Simulation summary

lutetium polonide (Fm-3m) by TM → average volume per atom 29 Å³ per atom [experiment: volume 29.20 Å³/atom (diffraction)]
ZrSc5AlAs2 (Amm2) by r²SCAN → average volume per atom 21 Å³ per atom